DFT results

α-mercury(II) sulfide | PBE+D3(BJ) (remark: without LO-TO splitting) | highest zone-center phonon frequency 322 cm-1; vs expt.: highest zone-centre phonon 342 cm⁻¹ (Raman and infrared spectroscopy)
Ni4Al2BiSb in Pm, -1% uniaxial strain along [001] | PET-OMat-S (machine-learned potential) | volume 15.3 Å³/atom
Mg6SeTe5 in P3m1, +5.4% shear strain between [1-100] and [0001] | optB88-vdW | calculated band gap 2.07 eV
Ta3VSe10 in Cm | PBEsol | density of states within about 0.4 eV of the Fermi level 0.517 states/eV per atom
L12 Ag3Mg in Pm-3m | revPBE (remark: doubtful) | density of states within about 0.2 eV of the Fermi level 0.306 states/eV per atom
Ga3AlAs3Sb in Pmm2 | PBEsol | formation energy -0.27 eV/atom
NiCu3Al4 in Pmmm | PBE (remark: doubtful: it includes the strain energy of another functional's geometry) | formation energy -0.29 eV/atom
InAlO3 in P63/mmc | r2SCAN | mean electronic relative permittivity 3.636 | long-wavelength refractive index (mean over directions) 1.907 | birefringence (extraordinary less ordinary index) -0.063
BST 50/50 in Amm2, +2% biaxial strain in the (001) plane | PBEsol (remark: without LO-TO splitting) | highest zone-center phonon frequency 659 cm-1
Ba2ZrTiO6 in Fm-3m | HSE06 | calculated band gap 3.71 eV; vs expt.: Ba2ZrTiO6 (alloy, Pm-3m): band gap 3.3 eV (diffuse reflectance)
rutile hafnium(IV) oxide | PBE | lowest optical phonon at the zone centre (negative if imaginary) 91.48 cm⁻¹
ZrMoN2 in P-6m2, +2% biaxial strain in the (10-10) plane | SevenNet-0 (machine-learned potential) | energy relative to the unstrained cell 10.27 meV/atom | mean in-plane stress, positive in tension 7.620 GPa
Co2NiSi6 in P-3m1, +2.4% biaxial strain in the (11-20) plane | PBE | strain normal to the (11-20) plane -1.834 %
Al6N5P in P3m1, -2% biaxial strain in the (0001) plane | PBE | density of states within about 0.4 eV of the Fermi level 0.119 states/eV per atom
orthorhombic chromium monoboride, +2% uniaxial strain along [010] | LDA | density of states within about 0.2 eV of the Fermi level 0.654 states/eV per atom | mean Fermi velocity 3.479 10⁵ m/s | energy relative to the unstrained cell 5.440 meV/atom | uniaxial stress, positive in tension 10.77 GPa
GeBi2Te4 in R-3m | r2SCAN+rVV10 | mean electron effective mass 0.15 m_e